Calculated properties

HSE06 gives Ba2Ca2AgAu3Bi4 (Cm) a theoretical VBM–CBM gap of 0.0 eV. mBJ predicts that Cs3SO4F (P-43m) has a theoretical VBM–CBM gap of 7.5 eV. HSE06 predicts that ordered Cd0.75Zn0.25S0.125Se0.875 (P3m1) (+4.5% (0001) biaxial strain) has a theoretical VBM–CBM gap of 1.5 eV. HSE06 gives MgPb7SSe7 (P3m1) (remark: doubtful: the cells may differ in a second way, such as a distortion that only some of them made, so their differences needn't come from the stated change) a theoretical VBM–CBM gap of 1.8 eV. TM predicts that HgAsOSe (C2) has a theoretical VBM–CBM gap of 1.0 eV. HSEsol predicts that ordered Sn0.875Si0.125 (R3m) (-0.75% (11-20) biaxial strain) has a theoretical VBM–CBM gap of 0.0 eV. DD-r2SCANH gives chalcopyrite MgSiAs2 (I-42d) (+1.6% biaxial strain in the (100) plane) a theoretical VBM–CBM gap of 2.0 eV. As measured, unstrained MgSiAs2 (I-42d) has a band gap of 1.83 eV. OFR2 predicts that SrYSn4 (I-4m2) has a theoretical VBM–CBM gap of 0.0 eV. HSE06 predicts that La3Rh2In3 (P-62m) has a theoretical VBM–CBM gap of 0.0 eV. sX-LDA gives Mg3Sc2Au2Zn (P-4m2) a theoretical VBM–CBM gap of 0.0 eV. HSE06 gives palmierite-type Ba3Nb2O8 (R-3m) a theoretical VBM–CBM gap of 6.2 eV. r2SCAN+D4 predicts that ordered Al2Se1.5S1.5 (Cm) has a theoretical VBM–CBM gap of 1.9 eV. vdW-DF3-opt2 gives CdHg2Zn2Se5 (R3m) a theoretical VBM–CBM gap of 0.0 eV. HISS gives MgMoAu2 (P4/mmm) a theoretical VBM–CBM gap of 0.0 eV. SCAN0 gives ZrSiGe2O8 (Immm) (under 5 GPa) a theoretical VBM–CBM gap of 5.9 eV. HSE06 gives NbRu (Cmcm) a theoretical VBM–CBM gap of 0.0 eV.